DFT results

MACE-MPA-0 (machine-learned potential) predicts that orthorhombic MgZnO2 (Fmm2) has a mean atomic volume of 12.3 Å3/atom.
MACE-MPA-0 (machine-learned potential) gives cubic YZn2 (Fd-3m) a mean atomic volume of 19.0 Å3/atom.
SevenNet-l3i5 (machine-learned potential) predicts that CuZnSSe (P3m1) (-1% biaxial strain in the (10-10) plane) has a mean atomic volume of 20.2 Å3/atom.
MACE-MPA-0 (machine-learned potential) predicts that orthorhombic InBAsSb (Pmm2) (at a pressure of 3 GPa) (remark: doubtful: it relaxed to a cell whose proportions differ from the given one's by over 8%) has a mean atomic volume of 21.7 Å3/atom.
SevenNet-l3i5 (machine-learned potential) predicts that trigonal Cu2SSe (P3m1) ((100) plane strained biaxially by -2%) has a mean atomic volume of 18.0 Å3/atom.
DFT-PBEsol gives Lu2Sc2Si3 (P-6m2) (at 4 GPa) a mean atomic volume of 23.2 Å3/atom.
PET-OMat-S (machine-learned potential) gives orthorhombic YInZr2N4 (Cmmm) a mean atomic volume of 12.9 Å3/atom.
MACE-MPA-0 (machine-learned potential) predicts that trigonal CoPtCu (P3m1) ((0001) plane strained biaxially by -1.6%) has a mean atomic volume of 13.0 Å3/atom.
GFN1-xTB (tight binding) predicts that orthorhombic SnSi3 (Pmn21) has a mean atomic volume of 24.1 Å3/atom.
DFT-PBE gives LiCaAgAl (F-43m) a mean atomic volume of 20.3 Å3/atom.
DFT-PBE gives B2 MnNi ((110) plane strained biaxially by +1.2%) (remark: not the ground state) a mean atomic volume of 12.3 Å3/atom. When unstrained MnNi (Pm-3m) is measured, the volume is 13.23 Å³/atom (diffraction).
rev-vdW-DF2 gives hexagonal WMoS2Te2 (P-6m2) ((10-10) plane strained biaxially by -1%) a mean atomic volume of 21.0 Å3/atom.
DFT-PBEsol predicts that K2NiF4-type Sr2ZrO4 (-2.4% uniaxial deformation along [001]) has a mean atomic volume of 15.0 Å3/atom.
DFT-PBEsol gives ScPb2NbO6 (Pmm2) (+1.5% uniaxial strain along [010]) a mean atomic volume of 13.7 Å3/atom.
DFT-PBE predicts that cubic silver oxide (Pn-3m) has a mean atomic volume of 18.8 Å3/atom. In experiments on Ag2O (Pn-3m), the volume is 17.98 Å³/atom (diffraction).
PET-OMAD-S (machine-learned potential) predicts that cubic cesium chloride (Pm-3m) ((110) plane strained biaxially by -1.5%) has a mean atomic volume of 32.9 Å3/atom. In experiments on unstrained CsCl (Pm-3m), the volume is 35.04 Å³/atom (diffraction).
DFT (LDA) predicts that trigonal Cr2WMoN4 (P3m1) ((0001) plane strained biaxially by +1.6%) has a mean atomic volume of 9.0 Å3/atom.
PET-OMat-S (machine-learned potential) gives hexagonal TaNbN2 (P-6m2) ((10-10) plane strained biaxially by +3.6%) a mean atomic volume of 11.4 Å3/atom.
DFT-PBEsol predicts that AlB2-type niobium diboride has a mean atomic volume of 9.1 Å3/atom.
PET-OMat-S (machine-learned potential) gives rhombohedral Ni3In2PBr (R3m) a mean atomic volume of 17.2 Å3/atom.
SevenNet-0 (machine-learned potential) gives K2PbCuI6 (Fm-3m) a mean atomic volume of 42.8 Å3/atom.
DFT-PBEsol predicts that AuAg3In2 (P-6m2) (+2.4% biaxial strain in the (0001) plane) has a mean atomic volume of 19.1 Å3/atom.
DFT-PBE gives hexagonal LaMnSi3 (P63/mmc) a mean atomic volume of 17.1 Å3/atom.
PBE+D3 gives alpha-sodium aluminate (+0.5% uniaxial deformation along [1-100]) a mean atomic volume of 9.5 Å3/atom.
DFT-PBE gives rhombohedral KO3Cl (R3m) a mean atomic volume of 18.0 Å3/atom. Experiment gives KO3Cl (P21/m) a volume of 17.05 Å³/atom (diffraction).
DFT (LDA) gives β-tin telluride a mean atomic volume of 30.1 Å3/atom. Measurements on it find a volume of 31.55 Å³/atom (diffraction).
SevenNet-0 (machine-learned potential) predicts that tetragonal BaTiO3 (P4mm) has a mean atomic volume of 13.6 Å3/atom. Measurements on BaTiO3 (P4mm) find a volume of 12.86 Å³/atom (diffraction).
DFT-PBEsol predicts that orthorhombic TiP2S6 (Fdd2) has a mean atomic volume of 25.7 Å3/atom. In experiments on it, the volume is 24.13 Å³/atom (diffraction).
DFT-PBE gives monoclinic Pt2Ni2GeSi3 (Pm) a mean atomic volume of 14.2 Å3/atom.
PET-OMat-S (machine-learned potential) predicts that orthorhombic Ba2Mn2Sb3Bi (Immm) ((001) plane strained biaxially by +1.5%) has a mean atomic volume of 32.0 Å3/atom.
DFT-PBEsol gives trigonal Mo6O (P-31m) a mean atomic volume of 14.1 Å3/atom.
DFT-PBEsol gives rhombohedral BaAl2NbO6 (R32) a mean atomic volume of 10.8 Å3/atom.